Computed values

Q: What does HSE06@PBE give for a nanosheet of platinum ditelluride?
A: The ionization energy is 5.00 eV.

Task: estimate the DFT-PBE result for a sheet of GaSe.
Answer: electron band mass 0.16 m₀

Task: estimate the DFT-r2SCAN result for Fe3CoNi8 in Pmmm.
Answer: magnetic moment per atom 1.39 Bohr magnetons per atom

In experiments on GaInO3 (P63/mmc), the volume is 11.42 Å³/atom (diffraction).
Task: estimate the MACE-MPA-0 (machine-learned potential) result for beta-GaInO3.
Answer: average volume per atom 12.9 Å^3/atom

In experiments on unstrained CsCl (Pm-3m), the band gap is 8.2 eV.
Q: What does GW (G0W0@LDA) give for alpha-caesium chloride in Pm-3m, #221 (-1.5% equibiaxial strain in (001))?
A: The calculated minimum direct energy gap is 7.818 eV.

Task: estimate the DFT-PBEsol result for AlScLa2O6 in I4/m, #87.
Answer: hole effective mass (harmonic mean over directions) 0.959 m₀

Q: What does DFT-PBEsol give for L11 CuNi ([0001] axis strained by +3%, remaining dimensions unchanged)?
A: The magnetic moment per atom is 0.07 Bohr magnetons per atom.

Experimentally, CsBr (Pm-3m) has a highest zone-centre phonon of 76.39 cm⁻¹ (measured phonon dispersion).
Task: estimate the PBE+D3(BJ) result for CsCl-type CsBr in Pm-3m (remark: without LO-TO splitting).
Answer: maximum zone-center phonon frequency (no LO-TO splitting) 67 1/cm

Q: What does PET-OMAD-S (machine-learned potential) give for caesium silver indium chloride in Fm-3m, #225 (constrained to the Cs2AgInBr6 lattice) (remark: without LO-TO splitting)?
A: The maximum zone-center phonon frequency (no LO-TO splitting) is 217 1/cm.

Q: What does HSEsol give for a nanosheet of MoSeTe (in-plane strain: +2.4%, biaxial)?
A: The calculated minimum direct energy gap is 1.685 eV.

Task: estimate the DFT-PBE result for FeBrCl in P4/nmm, #129.
Answer: largest local magnetic moment (spin contribution) 3.540 μB

Experiment gives WO2 (monoclinic, P21/c) a density of 10.82 g/cm³ (X-ray density).
Task: estimate the DFT-PBE result for rutile tungsten(IV) oxide.
Answer: ρ_calc 10.62 g cm⁻³, mean nearest-neighbour (NN) spacing 1.980 Å, lattice constant a 4.995 Å, lattice parameter c 2.705 Å and mean W-site bond distance (CN = 6) 2.032 Å

In the lab, BaF2 (Fm-3m) shows a volume of 19.86 Å³/atom (diffraction).
Task: estimate the PBE+D3 result for cubic barium difluoride.
Answer: average volume per atom 19.9 Å^3/atom

Task: estimate the SevenNet-0 (machine-learned potential) result for cubic BiRb3.
Answer: average volume per atom 47.1 Å^3/atom

When unstrained Pt2Si (tetragonal, I4/mmm) is measured, a = 3.933, c = 5.91 Å. When unstrained Pt2Si (α, ZrH2 type, I4/mmm) is measured, the density is 15.196 g/cm³ (at 34 at.% Si, X-ray density).
Q: What does DFT-PBE give for alpha-diplatinum silicide (uniaxial [001] strain of +0.5%)?
A: The lattice constant a is 3.962 Å, the lattice parameter c is 6.048 Å, the ρ_calc is 14.63 g cm⁻³, the mean nearest-neighbour (NN) spacing is 2.492 Å, the min. Si–1NN distance is 2.492 Å and the maximum first-shell bond length around silicon is 2.492 Å.

Task: estimate the DFT (LDA) result for ordered InSe0.5S0.5 in P-6m2, #187.
Answer: elastic constant C13 14.79 GPa, elastic constant C33 39.23 GPa, elastic constant C44 9.32 GPa and Hill-averaged Poisson ratio 0.282